Computed values

Ca3Sc2Zr3O12 (Ia-3d) was studied in r2SCAN meta-GGA, where its atomic volume equals 13.9 Å³/atom.
Experimentally, GeO2 (P42/mnm) has a volume of 9.21 Å³/atom (diffraction). GeO₂ (I4/mcm, no. 140) was studied in r²SCAN+rVV10, where its atomic volume equals 13.3 Å³/atom.
Within r2SCAN meta-GGA, NbPdSi (Pnma, no. 62) is found to have an atomic volume of 15.1 Å³/atom.
Within r2SCAN meta-GGA, Gd₂SnO₂Br₄ (P3̄m1, no. 164) is found to have an atomic volume of 26.1 Å³/atom.
Within r2SCAN meta-GGA, AgNbSe₂ (P6₃/mmc, no. 194) is found to have an atomic volume of 20.0 Å³/atom.
Nd4Cu3Sb4As4 (P-42m) was studied in r2SCAN meta-GGA, where its atomic volume equals 23.2 Å³/atom.
Within r2SCAN meta-GGA, NaCa₄Nb₃S₁₂ (P2₁/c, no. 14) is found to have an atomic volume of 27.5 Å³/atom.
Pt3InH (Pm-3m) was studied in r2SCAN meta-GGA, where its atomic volume equals 13.6 Å³/atom.